Computed values

crystal & space group & case & functional & remark & result & measured \\
\hline
c-N$_{4}$Zr$_{3}$ & - & - & the RPA on the bulk modulus (on r2SCAN's orbitals) & - & bulk modulus by the RPA 233 GPa & bulk modulus 213 GPa (equation of state) \\
V3PdSb3 & Cm & - & r2SCAN+rVV10 & - & largest atomic moment 2.20 μB; magnetisation 0.00 T; size of the spin polarisation at Fermi level 0.00 %; lead of parallel spins over the best other order -146.2 meV per magnetic atom & - \\
Mg3RuO5 & Pmn21 & - & r²SCAN & - & largest atomic moment 0.95 μB; magnetisation 0.00 T; size of the spin polarisation at Fermi level 0.00 % & - \\
Fe6Ge2Si & P-62m & - & r²SCAN & - & energy of formation -0.08 eV per atom & - \\
OsRhS$_{5}$Y & C2/m & - & r2SCAN+rVV10 & the magnetic order is undecided & largest atomic moment 0.34 μB; magnetisation 0.00 T; size of the spin polarisation at Fermi level 0.00 %; lead of parallel spins over the best other order 0.0 meV per magnetic atom & - \\
Ga$_{5}$NbRu$_{6}$ & Cmmm & - & PBEsol+DMFT at 600 K with a fixed double counting & - & magnetic ions' share of the states at the poorer edge of the gap by DMFT, taken as 0 if there is no gap or a wide band sets it 0.00 % & - \\
Br$_{9}$Cs$_{3}$Fe$_{2}$ & R-3c & - & r²SCAN & - & largest atomic moment 3.89 μB; magnetisation 0.00 T; lead of parallel spins over the best other order -8 meV per magnetic atom & - \\
B$_{4}$O$_{7}$Pb & Pmn2$_{1}$ & - & r2SCANh & - & calculated least direct gap 6.26 eV; calculated band gap with spin-orbit coupling 4.99 eV; density 5.89 g/cm³; energy above competing phases -54 meV/atom & density 5.85 g/cm³ \\
MgFeAg2 & Pmma & - & r²SCAN & - & volume 16.2 Å³ per atom & - \\
FeHfMnN$_{3}$ & Cmc2$_{1}$ & - & r²SCAN & - & volume 11.8 Å³ per atom & - \\
CrCuNi$_{2}$O$_{6}$ & P2$_{1}$/m & - & r2SCAN+U & - & calculated band gap 0.00 eV & - \\
LaMoO$_{3}$ & Pnma & transition: Néel & r²SCAN & - & energy of disordered spins above the order 85 meV per spin; share of their size that disordered spins keep 103 %; change of pressure as the spins disorder 0.8 GPa & - \\
ordered Ga$_{0.5}$Al$_{0.5}$Te & Cmc2$_{1}$ & - & r2SCANh & - & calculated least direct gap 2.44 eV; calculated band gap with spin-orbit coupling 2.36 eV; density 4.47 g/cm³; energy above competing phases -3 meV/atom & - \\
AsCu$_{3}$O$_{4}$ & I-42m & - & HSE06 under pressure (with r2SCAN's cells and pressures) & - & least direct HSE06 gap's slope with the logarithm of the volume 0.35 eV & - \\
CuLuO$_{3}$ & P6$_{3}$cm & - & r2SCAN+U & - & net moment 0.00 μB per atom & - \\
Sm3S4 & I-43d & - & the free ion's multiplets & - & free f ion's effective moment at 300 K 2.3 μB & - \\
NiGe4 & P-3m1 & - & r²SCAN & - & volume 18.5 Å³ per atom & - \\
FFeLiO$_{4}$S & C2/m & - & r2SCAN+U & - & largest atomic moment 3.49 μB; magnetisation 0.00 T; lead of parallel spins over the best other order -1 meV per magnetic atom & - \\
CuGa2Si2 & R-3m & - & r²SCAN & - & net moment 0.00 μB per atom & - \\
AsMn & R-3m & - & r²SCAN & - & net moment 1.93 μB per atom & AsMn (P63/mmc): saturation moment per atom 1.65 μB (0 K, absolute saturation) \\
CrGaGeS$_{5}$ & P1 & - & r2SCAN+rVV10 & - & energy of formation -0.71 eV per atom & - \\
InAl3P4 & P-43m & - & r²SCAN & - & energy of formation -0.64 eV per atom & - \\
InNaSb & P-3m1 & (0001) facet & r2SCAN+rVV10 & - & ionization potential 2.43 eV & - \\
MoO$_{5}$Sr$_{2}$ & P2$_{1}$/c & - & r²SCAN & - & density 4.28 g/cm³; energy above competing phases 70 meV/atom; cohesive energy 5.69 eV/atom & - \\
Rh$_{2}$SbTe$_{6}$ & Pmn2$_{1}$ & - & r2SCAN+rVV10 & - & energy of formation -0.32 eV per atom & - \\
GeReS3 & P21/c & - & vdW-DF-cx & - & density 6.26 g/cm³; energy above competing phases 66 meV/atom & - \\
CoMnO$_{5}$Y & Pbam & - & r2SCAN+U & - & largest atomic moment 3.21 μB; lead of parallel spins over the best other order -10 meV per magnetic atom & - \\
CsCl-type HfOs & - & (210) facet & r²SCAN & - & work function 3.99 eV & - \\
GaTc3O12 & R3 & no spin & r²SCAN & - & density 4.72 g/cm³; cohesive energy 4.84 eV/atom & - \\
Co$_{2}$Ga$_{2}$Gd & I4/mmm & (105) facet & r²SCAN & - & surface energy 1.25 J/m² & - \\
Ga$_{3}$N$_{2}$ & Imm2 & - & r²SCAN & - & volume 12.7 Å³ per atom & - \\
ordered FeGe$_{0.25}$Si$_{0.75}$ & R3 & - & r²SCAN & - & shear modulus 120 GPa; Young's modulus 294 GPa & - \\